DFT results

According to r2SCAN, Fe4Pt [I4/m] has a largest atomic magnetic moment of 2.96 μB, a saturation magnetization of 2.20 T, a magnitude of the spin polarization at the Fermi level of 55 % and a ferromagnetic stabilization energy relative to the lowest competing magnetic order of 129 meV per magnetic atom.

At the r2SCAN level, RuGaO4 [No. 109] shows a largest atomic magnetic moment of 1.40 μB, a saturation magnetization of 0.00 T and a ferromagnetic stabilization energy relative to the lowest competing magnetic order of -149 meV per magnetic atom.

According to r2SCAN+rVV10, Cr4CaC4 [No. 87] has a largest atomic magnetic moment of 0.71 μB, a saturation magnetization of 0.35 T, a magnitude of the spin polarization at the Fermi level of 9 % and a ferromagnetic stabilization energy relative to the lowest competing magnetic order of 9 meV per magnetic atom.

According to r2SCAN, FeCoB2 [Pmc21] (remark: the magnetic order is undecided) has a largest atomic magnetic moment of 1.77 μB, a saturation magnetization of 0.00 T, a magnitude of the spin polarization at the Fermi level of 0.00 % and a ferromagnetic stabilization energy relative to the lowest competing magnetic order of -4 meV per magnetic atom.

According to r2SCAN+U, Nb4FeMnO12 [No. 18] has a largest atomic magnetic moment of 4.19 μB, a saturation magnetization of 0.00 T and a ferromagnetic stabilization energy relative to the lowest competing magnetic order of -1 meV per magnetic atom.

According to r2SCAN, Mn12Ge5 [No. 87] has a largest atomic magnetic moment of 3.74 μB, a saturation magnetization of 0.00 T, a magnitude of the spin polarization at the Fermi level of 0.00 % and a ferromagnetic stabilization energy relative to the lowest competing magnetic order of -92 meV per magnetic atom.

At the r2SCAN level, ZnIr2Ca2 [No. 71] (remark: the magnetic order is undecided) shows a largest atomic magnetic moment of 0.32 μB, a saturation magnetization of 0.00 T, a magnitude of the spin polarization at the Fermi level of 0.00 % and a ferromagnetic stabilization energy relative to the lowest competing magnetic order of -1 meV per magnetic atom.

At the HSE06 level, Sr8Pd23MoO32 [I-4m2] (remark: the magnetic order is undecided) shows a largest atomic magnetic moment of 1.31 μB and a saturation magnetization of 0.04 T.

At the r2SCAN level, IrTi16Hf7O48 [No. 1] (remark: the magnetic order is undecided) shows a largest atomic magnetic moment of 0.48 μB, a saturation magnetization of 0.01 T and a ferromagnetic stabilization energy relative to the lowest competing magnetic order of 0.0 meV per magnetic atom.

According to r2SCAN, MoHfO4 [No. 65] has a largest atomic magnetic moment of 1.13 μB and a saturation magnetization of 0.32 T.

At the r2SCAN+rVV10 level, Zn2EuSb2 [No. 164] (remark: the magnetic order is undecided) shows a largest atomic magnetic moment of 6.88 μB, a saturation magnetization of 0.63 T, a magnitude of the spin polarization at the Fermi level of 80 % and a ferromagnetic stabilization energy relative to the lowest competing magnetic order of 1 meV per magnetic atom. In experiments on Zn2EuSb2 (P-3m1), the saturation moment per atom is 1.318 μB (trigonal, single crystal, in a saturating field, 1.72 K, SQUID magnetisation).

At the r2SCAN+U level, langasite TaFe3Ba3Si2O14 (remark: the magnetic order is undecided) shows a largest atomic magnetic moment of 3.81 μB, a saturation magnetization of 0.17 T and a ferromagnetic stabilization energy relative to the lowest competing magnetic order of -20 meV per magnetic atom.

At the r2SCAN level, MnCl2 [No. 164] shows a largest atomic magnetic moment of 4.45 μB, a saturation magnetization of 0.00 T and a ferromagnetic stabilization energy relative to the lowest competing magnetic order of -2 meV per magnetic atom.

According to r2SCAN, AgSr2Ba [No. 62] has a largest atomic magnetic moment of 0.07 μB, a saturation magnetization of 0.04 T and a magnitude of the spin polarization at the Fermi level of 15 %.

At the r2SCAN level, cubic Laves phase Ni2Pu [No. 227] shows a largest atomic magnetic moment of 4.66 μB, a saturation magnetization of 0.00 T, a magnitude of the spin polarization at the Fermi level of 0.00 % and a ferromagnetic stabilization energy relative to the lowest competing magnetic order of -143 meV per magnetic atom.

According to r2SCAN+U+rVV10, NiGeTeO6 [No. 102] has a largest atomic magnetic moment of 1.70 μB, a saturation magnetization of 0.00 T and a ferromagnetic stabilization energy relative to the lowest competing magnetic order of -7 meV per magnetic atom.

At the r2SCAN+rVV10 level, Co23Hf6 [No. 225] shows a largest atomic magnetic moment of 2.15 μB, a saturation magnetization of 1.05 T, a magnitude of the spin polarization at the Fermi level of 29 % and a ferromagnetic stabilization energy relative to the lowest competing magnetic order of 54 meV per magnetic atom. Experimentally, it has a saturation moment per atom of 0.523 μB (Th6Mn23 type).

At the r2SCAN+U level, Zr8Fe8Ca12Si3CO48 [No. 82] shows a largest atomic magnetic moment of 3.78 μB, a saturation magnetization of 0.00 T and a ferromagnetic stabilization energy relative to the lowest competing magnetic order of -14 meV per magnetic atom.

According to r2SCAN+rVV10, Sn8ZrZn7Cu8Ag8Se32 [No. 82] has a largest atomic magnetic moment of 0.28 μB, a saturation magnetization of 0.00 T, a magnitude of the spin polarization at the Fermi level of 0.00 % and a ferromagnetic stabilization energy relative to the lowest competing magnetic order of -5 meV per magnetic atom.

At the r2SCAN+U level, cobaltkieserite (CoSO4·H2O) shows a largest atomic magnetic moment of 2.63 μB, a saturation magnetization of 0.00 T and a ferromagnetic stabilization energy relative to the lowest competing magnetic order of -6 meV per magnetic atom.

According to r2SCAN, CoU2Ge2 [No. 12] has a largest atomic magnetic moment of 1.92 μB, a saturation magnetization of 0.00 T and a magnitude of the spin polarization at the Fermi level of 0.00 %.

At the r2SCAN+rVV10 level, Ga3Ti5 [No. 193] shows a largest atomic magnetic moment of 0.46 μB, a saturation magnetization of 0.16 T, a magnitude of the spin polarization at the Fermi level of 42 % and a ferromagnetic stabilization energy relative to the lowest competing magnetic order of 7 meV per magnetic atom.

At the r2SCAN level, V3Tm2Ge4 [No. 62] (remark: 4f moments left out) shows a largest atomic magnetic moment of 1.39 μB, a saturation magnetization of 0.08 T, a magnitude of the spin polarization at the Fermi level of 33 % and a ferromagnetic stabilization energy relative to the lowest competing magnetic order of -44 meV per magnetic atom.

According to r2SCAN, MoPaO5 [No. 15] has a largest atomic magnetic moment of 0.45 μB, a saturation magnetization of 0.00 T and a ferromagnetic stabilization energy relative to the lowest competing magnetic order of -10 meV per magnetic atom.

According to r2SCAN+rVV10, V2Li6O7 [No. 15] has a largest atomic magnetic moment of 0.76 μB, a saturation magnetization of 0.18 T and a ferromagnetic stabilization energy relative to the lowest competing magnetic order of 2 meV per magnetic atom.

At the PBEsol level, CeB2C2 [No. 127] (remark: the magnetic order is undecided) shows a largest atomic magnetic moment of 0.32 μB, a saturation magnetization of 0.09 T, a magnitude of the spin polarization at the Fermi level of 49 % and a ferromagnetic stabilization energy relative to the lowest competing magnetic order of 1 meV per magnetic atom. In the lab, CeB2C2 (P4/mbm) shows an ordered moment of 1.5 μB (for Ce, 4.7 K, neutron powder diffraction).

According to r2SCAN, WGa16Bi7S32 [No. 79] (remark: the magnetic order is undecided) has a largest atomic magnetic moment of 1.78 μB, a saturation magnetization of 0.03 T and a ferromagnetic stabilization energy relative to the lowest competing magnetic order of 0.0 meV per magnetic atom.

At the r2SCAN+rVV10 level, UPr4N5 [No. 87] (remark: 4f moments left out) shows a largest atomic magnetic moment of 0.88 μB, a saturation magnetization of 0.00 T, a magnitude of the spin polarization at the Fermi level of 0.00 % and a ferromagnetic stabilization energy relative to the lowest competing magnetic order of -7 meV per magnetic atom.

According to r2SCAN+U+rVV10, Fe5Na3O9 [No. 15] has a largest atomic magnetic moment of 3.97 μB, a saturation magnetization of 0.00 T and a ferromagnetic stabilization energy relative to the lowest competing magnetic order of -251 meV per magnetic atom.

At the r2SCAN level, U3LiO8 [No. 38] shows a largest atomic magnetic moment of 0.89 μB, a saturation magnetization of 0.00 T and a ferromagnetic stabilization energy relative to the lowest competing magnetic order of -8 meV per magnetic atom.

According to r2SCAN, MoVO2 [No. 166] has a largest atomic magnetic moment of 1.47 μB, a saturation magnetization of 0.00 T, a magnitude of the spin polarization at the Fermi level of 0.00 % and a ferromagnetic stabilization energy relative to the lowest competing magnetic order of -66 meV per magnetic atom.

According to r2SCAN, Mo8Eu4SrCs3O32 [No. 22] (remark: the magnetic order is undecided) has a largest atomic magnetic moment of 6.14 μB, a saturation magnetization of 0.38 T, a magnitude of the spin polarization at the Fermi level of 100 % and a ferromagnetic stabilization energy relative to the lowest competing magnetic order of 0.0 meV per magnetic atom.